Calculated properties

| crystal | symmetry | measured | theory | remark | ΔEf [eV per atom] |
|---|---|---|---|---|---|
| Al2GaAuLa | Imm2 | - | WC | doubtful: it includes the strain energy of another functional's geometry | -0.65 |
| Ta7Se12 | C2/m | - | r2SCAN+D3(BJ) | - | -0.91 |
| Sc4Rb3CsS8 | R3m | - | MACE-MPA-0 (machine-learned potential) | - | -1.69 |
| V3CrMn | Cmcm | - | PET-OMat-S (machine-learned potential) | - | -0.18 |
| Sr2As5P | Cm | - | r²SCAN | - | -0.74 |
| In2Al3As2Sb3 | Cm | - | r²SCAN | - | -0.34 |
| La2OSe2 | Cmc21 | - | PBEsol+D3(BJ) | doubtful: it includes the strain energy of another functional's geometry | -2.62 |
| Ga12Mn | Im-3 | - | GGA-PBEsol | - | -0.04 |
| PbCo8Mn4Sb3 | Pm-3m | - | GGA-PBEsol | - | -0.02 |
| Cr16CoNi | C2/m | - | r²SCAN | doubtful: the run may have ended in a false, metastable or unconverged electronic or spin state | 0.33 |
| Zr10MoW | P-1 | - | SG4 | doubtful: it includes the strain energy of another functional's geometry | 0.05 |
| RbKScSbTe4 | P2/m | - | GGA-PBEsol | - | -0.87 |
| Sn5Se6 | C2/m | - | mBEEF | doubtful: it includes the strain energy of another functional's geometry | -0.30 |
| InAu2Hf2 | P42/mnm | - | MACE-MPA-0 (machine-learned potential) | - | -0.45 |
| InAl5Rb4 | Imm2 | - | PET-OMat-S (machine-learned potential) | - | 0.04 |
| Si2C3 | Cm | - | vdW-DF3-opt1 | doubtful: it includes the strain energy of another functional's geometry | 0.19 |
| Co3Fe13 | P4/mmm | - | r2SCAN+rVV10 | - | -0.10 |
| InIrY2 | P4/mmm | - | optB88-vdW | doubtful: it includes the strain energy of another functional's geometry | -0.75 |
| AuAgPd2Sb8 | I4/mmm | - | WC | doubtful: it includes the strain energy of another functional's geometry | -0.10 |
| Co5NiAl6 | P2/m | - | MACE-MPA-0 (machine-learned potential) | - | -0.61 |
| Mo2Ni11PdZn2 | I4/mmm | - | GGA-PBEsol | - | -0.13 |
| ThCs2Cl6 | Fm-3m | ThCs2Cl6 (P-3m1): formation enthalpy -2128 kJ/mol, or -2.451 eV/atom (298 K, solution calorimetry in hydrochloric acid) | MACE-MPA-0 (machine-learned potential) | - | -2.30 |
| Zn4HgSTe4 | Imm2 | - | GGA-PBEsol | - | -0.39 |
| VCsN2 | Fd-3m | - | vdW-DF-cx | - | -1.22 |